HfTaNbC3 [P3m1], +1.2% biaxial strain in the (11-20) plane | r2SCAN | density of states within about 0.2 eV of the Fermi energy 0.273 states/eV per atom | ħω_p (directional average) 5.632 eV | directionally averaged resistivity–mean free path product 11.83 10⁻¹⁶ Ω m² | strain energy per atom 6.376 meV per atom | direction-averaged in-plane stress σ_ip (positive for tension) 7.304 GPa
SrIrO₆I [P312] | PBEsol | single-crystal elastic constant C13 55.24 GPa | single-crystal elastic constant C33 100.7 GPa | single-crystal elastic constant C44 41.58 GPa | isotropic Poisson ratio (VRH) 0.299 | longitudinal sound velocity v_l (polycrystalline) 4.877 km s⁻¹ | transverse wave speed c_T in a polycrystalline solid 2.612 km s⁻¹
HHgOF [Pnma] | PBEsol | E_form -1.0 eV/atom
RuPSe [P2₁/c], at 12 GPa | HSE06 | calculated direct band gap 1.682 eV
Ca₂ScTaO₆ [P4/mmm] | HSE06 (remark: without LO-TO splitting) | highest optical phonon frequency at Γ 903 1/cm
CrIr₃ [Pm3̄m], -0.75% biaxial strain in the (110) plane | PET-OMat-S (machine-learned potential) | mean atomic volume 14 Å³ per atom
LuGa₂Ge₂ [I4/mmm] | r2SCAN | density of states within about 0.2 eV of the Fermi energy 0.361 states/eV per atom | ħω_p (directional average) 7.665 eV | free-carrier plasma energy in the ab plane 9.027 eV | c-axis unscreened plasma energy 3.639 eV | directionally averaged resistivity–mean free path product 9.835 10⁻¹⁶ Ω m² | (ρλ)_ab 7.333 10⁻¹⁶ Ω m²
In₂GaAsP₂ [I4̄m2] | PET-MAD-S 1.6 (machine-learned potential) | mean atomic volume 25 Å³ per atom
Rh₃Ga [P6₃/mmc] | r2SCAN | E_form -0.3 eV/atom
ordered Cd₀.₇₅Zn₀.₂₅Se₀.₂₅Te₀.₇₅ [Pmm2] | r2SCAN | mean atomic volume 32 Å³ per atom
TlSbF₄ [C2], +2% biaxial strain in the (001) plane | r2SCAN (remark: without LO-TO splitting) | highest optical phonon frequency at Γ 519 1/cm
BiSb3Te4S2 [Pm] | MACE-MPA-0+D3(BJ) (machine-learned potential) | Voigt–Reuss–Hill shear modulus 17.99 GPa | polycrystalline Young's modulus (Hill) 45.18 GPa | highest phonon frequency at q = 0 for the cell used in the calculation 223.9 1/cm | ΔE_mix vs. R3̄m Bi₂Te₂S and R3̄m Sb₂Te₂S 0.966 meV per atom | isotropic Poisson ratio (VRH) 0.256
Ca₃IrAl₃Si₂ [P6̄2m] | MACE-MPA-0 (machine-learned potential) | lowest Γ-point phonon frequency excluding acoustic modes (imaginary reported as negative) 105.6 1/cm
CsPbI3 [I4/mcm] | r2SCAN | calculated bandgap 1.8 eV
ordered Ge₀.₅SiSn₀.₅PbC₂ [P1], -0.5% uniaxial strain along [001] | HSE06 (remark: without LO-TO splitting) | highest optical phonon frequency at Γ 751 1/cm
bcc elemental potassium, +2% biaxial strain in the (001) plane, other dimensions held | r2SCAN | bulk resistivity at room temperature 4 uOhm cm; vs observed: unstrained K (Im-3m): resistivity 7 μΩ cm (273 K)
ordered W₀.₇₅Mo₀.₂₅S₀.₇₅Se₁.₂₅ [P3m1], +2% biaxial strain in the (0001) plane, other dimensions held | OFR2 | calculated bandgap 0.4 eV
SrZnB₂O₅ [C2] | r2SCAN | lattice constant a 6.213 Å | unit-cell edge length b 9.063 Å | lattice constant c 3.816 Å | mass per unit volume 3.975 g/cm^3 | nearest-neighbor distance averaged over all atoms 1.563 Å | interaxial angle β in the conventional cell 98.06 deg
MgAl₂Si₂ [P3̄m1] | r2SCAN (remark: doubtful) | phonon contribution to the basal-plane electrical resistivity at 300 K 81.99 uOhm cm | 300 K lattice-scattering resistivity along c 63.57 uOhm cm | λ 0.271 | electronic mean free path ℓ at 300 K 10.36 nm
dititanium trioxide [C2/m] | SevenNet-l3i5 (machine-learned potential) | mean atomic volume 11 Å³ per atom; vs observed: Ti2O3 (R-3c): volume 10.44 Å³/atom (diffraction)
Al2GeSe [I-42d], +3% biaxial strain in the (001) plane | r2SCAN | mean atomic volume 24 Å³ per atom
RbZnAs [P6₃/mmc] | vdW-DF-cx | elastic Debye temperature θ_D 230.3 K
full-Heusler MnCo₂Al, -0.8% biaxial strain in the (001) plane | r2SCAN | calculated bandgap 0.0 eV
HfSiC₂ [Pmn2₁] | PET-OMAD-S (machine-learned potential) (remark: without LO-TO splitting) | highest optical phonon frequency at Γ 857 1/cm